First-principles data

## rhombohedral MgCdTeSe(11-20) surface in R3m, outermost layer MgCdTeSe, subsurface MgCdTeSe, from the bulk band edges
DFT-HSE06 results
electron affinity: 3.84 eV

## monoclinic strontium monoaluminate(001) surface, outermost layer SrO, subsurface SrO, from the bulk band edges
DFT-r2SCAN results
electron affinity: 0.85 eV

## orthorhombic Ca4Ti3O10(001) surface in Pbca, outermost layer O, subsurface Ca, from the bulk band edges
DFT-r2SCAN results
electron affinity: 1.68 eV

## tetragonal SrHfO3 in I4/mcm, (110) surface, ending in Sr2O2 over O, from the bulk band edges
DFT-HSE06 results
electron affinity: -0.43 eV

## monoclinic C8H6Br2Cl2CuN4(001) surface in P2_1/c, outermost layer H (out of NH), subsurface C, N (out of NH), H, C, C, Cl, NBr, C, CuH2, C, NBr, Cl, C, C, H, NH, C, C, NH and H, from the bulk band edges
r2SCAN+rVV10 results
electron affinity: 4.30 eV

## KCuNpS3 in Cmcm, (001) surface, ending in S over Np, from the bulk band edges
DFT-r2SCAN results
electron affinity: 4.37 eV

## orthorhombic BaCuScS3(130) surface in Cmcm, outermost layer Cu, subsurface Ba, from the bulk band edges
DFT-r2SCAN results
electron affinity: 2.84 eV

## ilmenite nickel titanium trioxide(0001) surface in R-3, outermost layer Ni, subsurface 3 O, from the bulk band edges
DFT-HSE06 results
electron affinity: 2.04 eV

## tetragonal CuAlGeS4(110) surface in I-4, outermost layer half a layer of GeS2, subsurface CuAlS2, from the bulk band edges
DFT-r2SCAN results
electron affinity: 4.04 eV

## trigonal potassium germanium fluoride(10-10) surface in P-3m1, outermost layer K, subsurface F, from the bulk band edges
DFT-HSE06 results
electron affinity: 0.26 eV

## BaSrTiSe4 in P21/m, (010) surface, ending in Se over BaSrTiSe2, from the bulk band edges
r2SCAN+rVV10 results
electron affinity: 3.94 eV

## CdS in P63mc, (21-30) surface, ending in half a plane of CdS over CdS, from the bulk band edges
r2SCAN+rVV10 results
electron affinity: 4.80 eV
measured: CdS (wurtzite, P63mc): electron affinity = 4.73 eV

## monoclinic Ag2HgGeTe2Se2(110) surface in C2, outermost layer half a layer of Hg, subsurface Se, from the bulk band edges
DFT-HSE06 results
electron affinity: 4.70 eV

## SmMg2H7 in P41212, (101) surface, ending in H (out of Mg2H3) over MgH (out of Mg2H3), Mg, half a plane of H and H, from the bulk band edges
DFT-r2SCAN results
remark: 4f levels left out
electron affinity: 2.13 eV

## Mg3Fe2O7 in Cmc21, (100) surface, ending in O over Mg, from the bulk band edges
r2SCAN+U results
electron affinity: 4.82 eV

## hexagonal Ho3CuSiS7(11-20) surface in P6_3, outermost layer Ho (out of HoS), subsurface Ho, S (out of HoS) and S, from the bulk band edges
DFT-HSE06 results
remark: 4f levels left out
electron affinity: 1.97 eV

## monoclinic (H3O)2ZrF6(001) surface in C2/c, outermost layer H, subsurface F (out of HF), half a layer of O, H (out of HF) and H, from the bulk band edges
r2SCAN+rVV10 results
electron affinity: 2.57 eV

## monoclinic Pb2CdO2Cl2(20-3) surface in C2/m, outermost layer Pb, subsurface O, Cl and O, from the bulk band edges
DFT-HSE06 results
electron affinity: 2.83 eV

## AgBiCu2F8 in I422, (112) surface, ending in F over F, F, F and AgBiCu2, from the bulk band edges
DFT-HSE06 results
electron affinity: 3.95 eV

## rhombohedral barium carbodiimide(10-10) surface, outermost layer N, subsurface Ba, from the bulk band edges
DFT-HSE06 results
electron affinity: 1.46 eV

## hexagonal zinc telluride(21-30) surface in P6_3mc, outermost layer ZnTe, subsurface ZnTe, from the bulk band edges
r2SCAN+rVV10 results
electron affinity: 3.42 eV
measured: ZnTe (F-43m): electron affinity = 3.53 eV

## BaSO4 in Pnma, (100) surface, ending in BaO over 3 O, from the bulk band edges
DFT-r2SCAN results
electron affinity: -1.23 eV

## tetragonal Ag3InGa2Se6(103) surface in I-4, outermost layer 3 Ag, subsurface 2 Se, from the bulk band edges
DFT-HSE06 results
electron affinity: 4.58 eV

## Ba2CaF6 in Immm, (013) surface, ending in F over 2 F, from the bulk band edges
DFT-HSE06 results
electron affinity: 0.19 eV